DFT results

DFT-LDA predicts that cubic perovskite RbGeI3 (lattice fixed to that of CsGeI3) has a calculated min. direct gap of 0.515 eV. HSE06@PBE predicts that KAlH4 (I-4m2) has a calculated min. direct gap of 5.125 eV. rVV10 predicts that HfO2 (P42/nmc) has a calculated min. direct gap of 4.655 eV. Experiment gives HfO2 (monoclinic, P21/c) a smallest direct gap of 5.61 eV (powder, 300 K, diffuse reflectance). HSE06@PBE gives AgLiNb2O6 (R3) (lattice fixed to that of NaLiNb2O6) a calculated min. direct gap of 4.312 eV. GW (G0W0 from PBEsol) predicts that LiBaAs (P-6m2) has a calculated min. direct gap of 1.047 eV. HSE06@PBE predicts that Sn2GeSi3N8 (Pm) (-3.6% uniaxial deformation along [001]) has a calculated min. direct gap of 3.258 eV. HSE06 hybrid DFT predicts that Ca2VN3 (C2/c) (under biaxial strain of +1.5% in the (001) plane) has a calculated min. direct gap of 2.860 eV. HSE06@PBE predicts that Zn2HfSnO6 (R3) has a calculated min. direct gap of 4.551 eV. PBE0 gives Cu3TaS4 (P-43m) (lattice fixed to that of Cu3TaSe4) a calculated min. direct gap of 4.240 eV. r2SCANh gives ZnTe (P63mc) (+0.5% uniaxial deformation along [0001]) a calculated min. direct gap of 2.497 eV. In the lab, unstrained ZnTe (F-43m) shows a band gap of 2.3 eV (bulk). HSE06@PBE predicts that BiPO4 (Cmcm) has a calculated min. direct gap of 5.531 eV. optB86b-vdW predicts that NaMgAs (P4/nmm) (-2.25% biaxial strain in the (001) plane, other dimensions held) has a calculated min. direct gap of 1.200 eV. DFT (PBE) gives Ba2ZrTiO6 (P4/mmm) (-2.4% (100) biaxial strain, out-of-plane dimension fixed) a calculated min. direct gap of 2.410 eV. DFT (PBE) gives In3AlO6 (R3) (under biaxial strain of +1.6% in the (0001) plane) a calculated min. direct gap of 1.515 eV. GW (G0W0 from PBE) predicts that MgZnO2 (P3m1) (+3% (0001) biaxial strain, out-of-plane dimension fixed) has a calculated min. direct gap of 3.148 eV. Experiment gives MgZnO2 (alloy, P63mc) a band gap of 4.5 eV (film). HSE06 hybrid DFT predicts that Ge3Si (P-4m2) has a calculated min. direct gap of 1.139 eV. GFN1-xTB (tight binding) gives SnSi4C5 (R3m) (under biaxial strain of -1% in the (0001) plane) a calculated min. direct gap of 2.516 eV. r2SCAN meta-GGA predicts that LaScB2O6 (R-3) has a calculated min. direct gap of 5.311 eV. r2SCAN meta-GGA predicts that RuSi (P213) (lattice fixed to that of NiSi) has a calculated min. direct gap of 0.352 eV. As measured, unstrained RuSi (P213) has a band gap of 0.31 eV (activated resistivity). DFT-LDA predicts that MgGeO3 (P4mm) (pressure: 0.5 GPa) has a calculated min. direct gap of 2.354 eV. In the lab, MgGeO3 (Pbca) at ambient pressure shows an optical gap of 5.68 eV (polycrystal, 295 K, diffuse reflectance). GW (G0W0 from PBEsol) predicts that α-MgCl2 (R-3m) has a calculated min. direct gap of 8.070 eV. As measured, it has a band gap of 9.2 eV. PBE+D3(BJ) predicts that Ag2InGaS4 (I-4) (shear strain of +5.4% between the [001] and [100] directions) has a calculated min. direct gap of 0.585 eV. DFT (PBEsol) gives Mg3ZnO4 (Pm-3m) a calculated min. direct gap of 3.371 eV. DFT (PBE) predicts that In2Ga3AlN6 (Pm) (+1.5% (001) biaxial strain, out-of-plane dimension fixed) has a calculated min. direct gap of 0.537 eV.